We ran TPSS on NiCuSn2 (P-6m2) (remark: doubtful: it includes the strain energy of another functional's geometry) and found that its enthalpy of formation is -0.14 eV per atom.
When aluminum tantalate (AlTaO₄) (Cmc2₁, #36) is calculated with PW91 (remark: doubtful: it includes the strain energy of another functional's geometry), the enthalpy of formation is -2.82 eV per atom.
When ilmenite sodium antimonate (+1% (0001) biaxial strain, out-of-plane dimension fixed) is calculated with HSE06, the calculated band gap Eg is 4.29 eV. Measurements on unstrained NaSbO3 (ilmenite, R-3) find a band gap of 3.6 eV.
When lanthanum oxyselenide (La₂O₂Se) (P3̄m1, #164) (-1% axial strain in the [0001] direction) is calculated with LDA, the direction-averaged hole mass mh (harmonic mean) is 1.002 m_0.
We ran HSE06 on In3GaAs2P2 (P-4m2) and found that its calculated band gap Eg is 0.75 eV.
When the tungsten molybdenum silicide WMo₂Si₆ (C222, #21) is calculated with PBE0, the calculated minimum direct band gap is 1.777 eV.
We ran WC on PdLi₃ intermetallic (Pm3̄m, #221) (remark: doubtful) and found that its average Fermi velocity is 7.544 10⁵ m/s.
When Ni₂Li₂SbO₆ (C222₁, #20) is calculated with PBE+U, the largest single-site spin moment (m_max) is 1.750 Bohr magnetons.
We ran PBEsol on ZnLiPSe₄ (I4̄, #82) and found that its direction-averaged hole mass mh (harmonic mean) is 0.707 m_0, its Voigt–Reuss–Hill shear modulus is 11.45 GPa, its aggregate Young's modulus Y (VRH) is 29.97 GPa, its c11 is 41.55 GPa and its c12 is 13.53 GPa.
We ran PET-OMat-S (machine-learned potential) on ZrVN2 (P-6m2) and found that its lowest ω_opt(Γ) (< 0 if imaginary) is 180.9 1/cm.
We ran GFN1-xTB (tight binding) on Mo₃VS₆Se₂ (Pm, #6) (remark: doubtful: it relaxed to a cell whose proportions differ from the given one's by over 8%; without LO-TO splitting) and found that its highest-frequency Γ mode without LO–TO splitting is 390 1/cm.
When an ultrathin sheet of cadmium chloride (CdCl₂) is calculated with PBE, the lowest ω_opt(Γ) (< 0 if imaginary) is 117.5 1/cm.
When an ultrathin sheet of CuSbBr₄ is calculated with LDA, the calculated band gap Eg is 0.57 eV.
When IrAl₃Cu₂ intermetallic (P4mm, #99) (under an applied pressure of 1.5 GPa) is calculated with WC, the density of states within about 0.2 eV of the Fermi energy is 0.386 states/eV per atom.
When the hafnium molybdenum carbide HfMoC₂ (P4/mmm, #123) is calculated with PBEsol, the cell volume per atom is 11.1 A^3/atom.
We ran HSE06 on Ga₂TeSe (P3̄m1, #164) (-3.6% axial strain in the [0001] direction) and found that its calculated band gap Eg is 0.82 eV. Measurements on GaTe0.5Se0.5 (alloy, monoclinic, C2/m) find a band gap of 1.8 eV (nanostructure, photoluminescence).
We ran PBE on InAl3P4 (P3m1) and found that its cell parameter a is 3.963 angstrom, its cell length c is 13.04 angstrom, its theoretical density is 2.993 g/cm³, its average nearest-neighbor distance is 2.406 angstrom, its smallest first-neighbour distance of phosphorus is 2.379 angstrom and its longest P bond length in the first coordination shell is 2.571 angstrom.
When rutile GeO2 (P42/mnm) (at 10 GPa) is calculated with r2SCAN+D3(BJ)-ATM, the cell volume per atom is 8.9 A^3/atom. Experimentally, GeO2 (P42/mnm) at ambient pressure has a volume of 9.23 Å³/atom (diffraction).
When the chromium molybdenum oxide Cr₃MoO₁₂ (P4mm, #99) is calculated with PBE, the density of states within about 0.4 eV of the Fermi energy is 0.200 states/eV per atom.
We ran r2SCAN on Co₈Si₃Ge (Pm, #6) (without spin polarization) and found that its density of states within about 0.4 eV of the Fermi energy is 0.946 states/eV per atom.
When TiSi₂O₆ (C222, #21) is calculated with SCAN, the calculated minimum direct band gap is 4.934 eV.
We ran SevenNet-l3i5 (machine-learned potential) on the scandium lutetium aluminum oxide ScLu₂AlO₆ (R3, #146) and found that its c44 is 79.95 GPa, its ν (Hill average) is 0.306, its longitudinal sound speed in the polycrystalline material is 6.111 km/s, its polycrystalline shear wave velocity is 3.230 km/s and its Debye temperature from elastic wave velocities is 471.4 K.
When BaAl2ZrO6 (P21/m) is calculated with PBEsol, the smallest first-neighbour distance of oxygen is 1.739 angstrom and the longest O bond length in the first coordination shell is 1.866 angstrom.
We ran PBE on chalcopyrite copper indium diselenide (I4̄2d, #122) (-0.5% biaxial strain parallel to (110)) and found that its cell parameter a is 5.870 angstrom, its cell length c is 11.76 angstrom, its theoretical density is 5.513 g/cm³, its average nearest-neighbor distance is 2.493 angstrom, its smallest first-neighbour distance of indium is 2.651 angstrom and its longest In bond length in the first coordination shell is 2.655 angstrom. In experiments on unstrained CuInSe2 (I-42d), the density is 5.65 g/cm³ (298 K). In experiments on unstrained CuInSe2 (tetragonal, I-42d), a = 5.782, c = 11.62 Å.